{"compound": "rhombohedral Al₆CuZnBa₂", "space_group": "R3̄m, #166", "method": "r2SCAN+rVV10+SOC", "enthalpy of formation [eV per atom]": -0.12}
{"compound": "orthorhombic Pd₂Si", "space_group": "Immm, #71", "method": "r2SCAN+D3(BJ)", "enthalpy of formation [eV per atom]": -0.54, "observed": "Pd2Si (P-62m): formation enthalpy -240.2 kJ/mol"}
{"compound": "tetragonal FeK₂GeTe₄", "space_group": "I4̄2m, #121", "system": "ε_[001] = +0.5%, uniaxial", "method": "DFT (r2SCAN)", "magnetic moment [μB per atom]": 0.50}
{"compound": "monoclinic Zn₃Be₃TeSe₅", "space_group": "Cm, #8", "method": "DFT (PBEsol)", "remark": "doubtful: it relaxed to a cell whose proportions differ from the given one's by over 8%", "K0 [GPa]": 67}
{"compound": "tetragonal zircon BiVO4", "space_group": "I41/amd", "system": "-1.6% biaxial strain in the (001) plane", "method": "MACE-MPA-0 (machine-learned potential)", "average volume per atom [Å^3/atom]": 14.5, "observed": "unstrained BiVO4 (I41/amd): volume 14.63 Å³/atom (diffraction)"}
{"compound": "hexagonal CoAuTe₂", "space_group": "P6₃/mmc, #194", "method": "PET-MAD-S 1.6 (machine-learned potential)", "remark": "without LO-TO splitting", "ω_max(Γ) [1/cm]": 262}
{"compound": "cubic PbPtYLi", "space_group": "F4̄3m, #216", "method": "DFT-LDA", "theoretical E_gap [eV]": 0.54}
{"compound": "tetragonal Al₂Se₅", "space_group": "I4/m, #87", "system": "+1% isotropic strain within the (001) plane", "method": "PET-MAD-S 1.6 (machine-learned potential)", "average volume per atom [Å^3/atom]": 25.7}
{"compound": "tetragonal PbAlRe", "space_group": "P4/nmm, #129", "method": "DFT-LDA", "electronic density of states near the Fermi level (within about 0.2 eV) [states/eV per atom]": 0.624}
{"compound": "trigonal TlMgO₆I", "space_group": "P312, #149", "system": "at p = 8 GPa", "method": "hybrid DFT (HSE06)", "min. optical phonon freq. at Γ (imag. as negative) [1/cm]": 98.93}
{"compound": "CdInPSe", "space_group": "R3m", "method": "DFT (r2SCAN)", "remark": "doubtful: two programs disagree under PBEsol", "κL,c(300 K) [W/(m·K)]": 10.63}
{"compound": "hcp Au", "space_group": "P6₃/mmc, #194", "method": "DFT (r2SCAN)", "lattice constant a [Å]": 2.888, "unit-cell parameter c [Å]": 4.871, "calculated density [g/cm3]": 18.59, "average nearest-neighbor distance [Å]": 2.888, "mean Au–neighbor distance (12 nearest neighbors) [Å]": 2.920, "observed": "a = 2.9, c = 4.88 Å (diffraction); Au (native gold, Fm-3m): density 19.3 g/cm³"}
{"compound": "rhombohedral SnLiNO", "space_group": "R3m, #160", "method": "SCAN+rVV10", "harmonic mean of the directional hole effective masses [m_0]": 0.872}
{"compound": "cubic Cu₃Si", "space_group": "Pm3̄m, #221", "method": "DFT (r2SCAN)", "calculated density [g/cm3]": 7.808, "average nearest-neighbor distance [Å]": 2.543, "lattice constant a [Å]": 3.596, "minimum Cu–neighbor distance d_min [Å]": 2.543}
{"compound": "tetragonal NbTiGe", "space_group": "I4/mmm, #139", "method": "hybrid DFT (HSE06)", "electronic density of states near the Fermi level (within about 0.2 eV) [states/eV per atom]": 0.441}
{"compound": "As2S3", "space_group": "Pnma", "system": "on the lattice of Sb2S3", "method": "rVV10", "remark": "without LO-TO splitting", "ω_max(Γ) [1/cm]": 359}